Simulation summary

crystal	space group	theory	remark	result	expt.
Ca2As	I4/mmm	DFT-PBE	-	magnetic moment 0.00 μB/atom	-
CrBO3	C2/c	DFT-PBE	-	formation energy per atom -2.10 eV atom⁻¹	-
Sr2MgH6	P-3m1	r2SCANh	-	magnetic moment 0.00 μB/atom	-
YPtGa2	P63/mmc	DFT (r2SCAN)	-	formation energy per atom -0.97 eV atom⁻¹	-
LiTaS2	R3m	hybrid DFT (HSE06)	-	computed Eg 1.20 eV	-
ZrV2H5	R3	DFT (r2SCAN)	-	computed Eg 0.00 eV	-
Ba6Cr5SiO16	R32	r2SCAN+U	-	formation energy per atom -2.81 eV atom⁻¹	-
Li11Mg2N5	R3m	DFT (r2SCAN)	-	formation energy per atom -0.51 eV atom⁻¹	-
Na4NbS2F3	R3m	HSE06+D3	-	computed Eg 1.85 eV	-
RbFeF3	Cmmm	r2SCAN+U	-	formation energy per atom -2.78 eV atom⁻¹	-
Sr2BN2F	P4/nmm	DFT (r2SCAN)	-	V/N 15.9 Å^3/atom	Sr2BN2F (Pnma): volume 16.40 Å³/atom (diffraction)
KCr2F6	C2/c	r2SCAN+U	-	formation energy per atom -2.95 eV atom⁻¹	-
LaCu4F12	Immm	DFT (r2SCAN)	-	maximum atomic magnetic moment μ_max 0.88 μ_B; μ0M 0.00 T; absolute spin polarisation at the Fermi level 0.0 %; lowest energy among non-FM spin configurations, referenced to FM -14 meV per magnetic atom	-
LiCuBeS2	C2/m	r2SCANh	-	formation energy per atom -0.90 eV atom⁻¹	-
AgSc2AsTe2	P-3m1	DFT (r2SCAN)	-	formation energy per atom -1.09 eV atom⁻¹	-
MgNiFeO4	Imma	r2SCAN+U	-	ρ 4.78 g cm⁻³; formation energy ΔEcp relative to the most competing phases 30 meV/atom	-
Mg2BeP2	P3m1	LAK	-	ρ 2.26 g cm⁻³; formation energy ΔEcp relative to the most competing phases 98 meV/atom	-
MnRhO3	Pna21	r2SCAN+U	the magnetic order is undecided	maximum atomic magnetic moment μ_max 3.45 μ_B; μ0M 0.93 T; lowest energy among non-FM spin configurations, referenced to FM 0.0 meV per magnetic atom	-
Cu3O4	C2/m	hybrid DFT (HSE06)	-	computed Eg 0.00 eV	-
Eu3BrCl5	P3m1	r2SCAN+rVV10	-	V/N 28.2 Å^3/atom	-
cubic double perovskite lead scandium antimonate	-	DFT (r2SCAN)	-	magnetic moment 0.00 μB/atom	-
RbAuTe	Pmma	DFT (r2SCAN)	-	r2SCAN high-frequency relative permittivity 4.79	-
Li3YBi2	P-3m1	r2SCAN+rVV10	-	magnetic moment 0.00 μB/atom	-
As2Te	P-3m1	r2SCAN+rVV10	-	formation energy per atom 0.08 eV atom⁻¹	-